## TaIr3 (R-3m)
DFT (PBEsol) results
bulk modulus: 355 GPa

## Sc4As3Te (P63/mmc)
HSE06 hybrid DFT results
bulk modulus: 87 GPa

## NbWMo2C2 (P21)
DFT (PBEsol) results
bulk modulus: 311 GPa

## Cd2Ge2PBi2As (C2)
PET-OMat-S (machine-learned potential) results
bulk modulus: 42 GPa

## AlGaS2I2 (Pc)
r²SCAN+D3(BJ) results
bulk modulus: 18 GPa

## Mn-Co-Ga compound MnCo2Ga3 (P4/mmm)
PET-OMat-S (machine-learned potential) results
bulk modulus: 143 GPa

## CuCd2AlSe4 (I-4)
MACE-MPA-0 (machine-learned potential) results
bulk modulus: 49 GPa

## In-Sn compound In7Sn5 (Pmm2)
HSE06 hybrid DFT results
bulk modulus: 43 GPa

## MgIr2Sn2 (P-3m1)
DFT (PBEsol) results
bulk modulus: 139 GPa

## Hf-Mn-Fe compound Hf4MnFe3 (P4/mmm)
PET-OMat-S (machine-learned potential) results
bulk modulus: 166 GPa

## GdNi4As2 (gadolinium nickel arsenide) (P42/mnm)
DFT (PBEsol) results
bulk modulus: 164 GPa

## GeSe (C2/m)
rVV10 results
bulk modulus: 32 GPa
lab value: GeSe (Pnma): bulk modulus = 37.9 GPa

## YAuSi (Cmc21)
DFT (PBEsol) results
bulk modulus: 99 GPa

## BaYCuSe3 (barium yttrium copper selenide) (P21/m)
DFT (PBEsol) results
bulk modulus: 49 GPa

## Sb2H8IBr (P4mm)
vdW-DF-C09 results
bulk modulus: 23 GPa

## SrCaMg8Ge6 (I4/mmm)
MACE-MPA-0 (machine-learned potential) results
bulk modulus: 48 GPa

## CsAgS3 (cesium silver sulfide) (C2/c)
DFT (PBEsol) results
bulk modulus: 17 GPa

## LaMo2Si2C (P4/mmm)
DFT (PBEsol) results
bulk modulus: 180 GPa

## LaRhGa4Si2 (lanthanum rhodium gallium silicide) (P4/mmm)
HISS results
bulk modulus: 107 GPa

## Sc-Pd-Au compound Sc2PdAu (P4/mmm)
MACE-MPA-0 (machine-learned potential) results
bulk modulus: 87 GPa

## Co4Sb4Te3S (P1)
MACE-MPA-0 (machine-learned potential) results
bulk modulus: 103 GPa

## Mg3NiIn3Ge2 (magnesium nickel indium germanide) (P-62m)
DFT (PBEsol) results
bulk modulus: 65 GPa

## Mg-La-Sn compound MgLaSn (Fmmm)
PET-OMat-S (machine-learned potential) results
bulk modulus: 50 GPa

## Ta3V3Si2Ge (P-6)
SevenNet-l3i5 (machine-learned potential) results
bulk modulus: 186 GPa

## Nb-Ir compound NbIr5 (P2/m)
r2SCAN meta-GGA results
bulk modulus: 344 GPa

## Sc-Zn-Ga compound Sc3Zn2Ga (P-3m1)
PET-MAD-S 1.6 (machine-learned potential) results
bulk modulus: 74 GPa

## Sr-Mg-Zn compound Sr3Mg2Zn7 (C2/m)
DFT (PBEsol) results
bulk modulus: 45 GPa

## Cd2SSe (I-42d)
DFT (PBEsol) results
bulk modulus: 57 GPa

## Ca2AlSi (calcium aluminum silicide) (Amm2)
PET-OMat-S (machine-learned potential) results
bulk modulus: 43 GPa

## Hf5C4N (I4/m)
PET-OMat-S (machine-learned potential) results
bulk modulus: 242 GPa

## Nb2NiSi2 (Immm)
DFT (PBEsol) results
bulk modulus: 216 GPa

## Ru-Co-Al compound Ru2CoAl2 (I4/mmm)
DFT-LDA results
bulk modulus: 210 GPa